Simulation summary

HSE03 gives PbSb₄Te₇ (P3̄m1, No. 164) (remark: doubtful: the step to a band edge, which was taken from another method's bands, may not hold here) a calculated E_g^dir of 0.200 eV.

PBEsol predicts that LaRe₃Si₂ (P6/mmm, No. 191) ((0001) biaxial strain, ε = +1%) has a lattice strain Δd/d_0 of the (0001) planes of -0.829 %.

PBE predicts that ScTlSe₂ (R3̄m, No. 166) (-1.2% strain applied along the [0001] axis) has a minimum optical phonon frequency ω_min at the Γ point (imaginary modes negative) of 44.93 cm-1.

optB88-vdW gives HfSiC₂ (P3m1, No. 156) (-1.5% biaxial strain parallel to (112̄0), zero out-of-plane strain) (remark: doubtful) a hole effective mass (harmonic mean over directions) of 0.802 m_e.

WC predicts that Ti₆IrAg (Pm3̄, No. 200) (remark: doubtful: it includes the strain energy of another functional's geometry) has a heat of formation of -0.30 eV/atom.

PET-OMat-S (machine-learned potential) gives fluorite-type PtSn₂ ((001) biaxial strain, ε = -2.4%) an energy relative to the unstrained structure of 7.480 meV/atom and a direction-averaged in-plane stress σ_ip (positive for tension) of -2.340 GPa.

LDA predicts that PtCuSn2 (P-3m1) (-1% biaxial strain in the (0001) plane) has a lattice strain Δd/d_0 of the (0001) planes of 0.881 %.

Experimentally, unstrained ZrO2 (P42/nmc) has a volume of 11.16 Å³/atom (diffraction). PBE gives tetragonal zirconium dioxide (+0.5% strain applied along the [110] axis) a mean atomic volume of 11.6 Å³ per atom.

PET-OMat-S (machine-learned potential) gives Cr₅Te₈ (P3̄m1, No. 164) ((0001) biaxial strain, ε = +1%) a mean atomic volume of 25.4 Å³ per atom.

LDA gives Zr₃Ge₃N₈ (R3̄m, No. 166) (remark: doubtful: it includes the strain energy of another functional's geometry) a heat of formation of -0.91 eV/atom.

Measurements on MoN (P63mc) find a volume of 10.01 Å³/atom (diffraction). PBE gives MoN (F-43m) a mean atomic volume of 12.6 Å³ per atom.

PBEsol predicts that CoAg₂Al (P3m1, No. 156) (pressurized to 5 GPa) (remark: doubtful) has a net spin moment of 0.24 μ_B/atom.

LDA predicts that SrSiP₂ (P3m1, No. 156) (remark: doubtful) has a density of electronic states g(E) within roughly 0.2 eV on either side of the Fermi level of 0.271 states/eV per atom.

rigid-ion Morse (force field) predicts that ZrSiO₄ (zirconium silicate) (Imm2, No. 44) (under +2.4% shear between [100] and [001]) has an energy relative to the unstrained structure of 0.664 meV/atom and a shear stress of 0.356 GPa.

PBE gives Au₂ClBr (I4₁md, No. 109) ((001) biaxial strain, ε = -2.4%) a lattice strain Δd/d_0 of the (001) planes of 2.146 %.

PBEsol gives TiBiFe₂O₆ (R3, No. 146) (+0.8% strain applied along the [11̄00] axis) (remark: not the ground state; doubtful: the result may have an error that comes from the set-up or the analysis) a maximum first-shell bond length around iron of 2.192 Å.